At the r2SCAN+D3(BJ)-ATM level, Sr3Bi2Se6 (strontium bismuth selenide) in R-3m shows a hole mass (harmonic mean over directions) of 0.725 m_e.

According to GGA-PBEsol, CsTlSnF6 (cesium thallium tin fluoride) in P312 (remark: doubtful: two programs disagree under PBEsol) has a computed smallest direct gap of 4.664 eV.

According to SG4, BaAs (barium arsenide) in P-6m2 has a bulk modulus of 35 GPa.

According to MS-B86bl, TiRh7 in Fm-3m has a volume of 13.8 Å³ per atom.

According to r2SCAN meta-GGA, BeCu2SiS4 in I-42m (biaxial ε∥ = +3%, (100) plane) has an energy relative to the unstrained cell of 11.03 meV/atom and a mean in-plane stress, positive in tension of 3.446 GPa.

According to PET-OMat-S (machine-learned potential), epsilon-tetramanganese nitride (uniaxially strained by +0.5% along [001]) has a volume of 10.6 Å³ per atom. In the lab, unstrained Mn4N (Pm-3m) shows a volume of 11.57 Å³/atom (diffraction).

According to PET-MAD-S 1.6 (machine-learned potential), CsScCdI6 in P312 has a lowest optical phonon at the zone centre (negative if imaginary) of 26.81 cm⁻¹.

At the optB86b-vdW level, Ag2ZnSnS4 in I-42m (+1% biaxial strain in the (001) plane) (remark: doubtful: the gap is so narrow that the bands may be crossed or inverted) shows a computed smallest direct gap of 0.137 eV.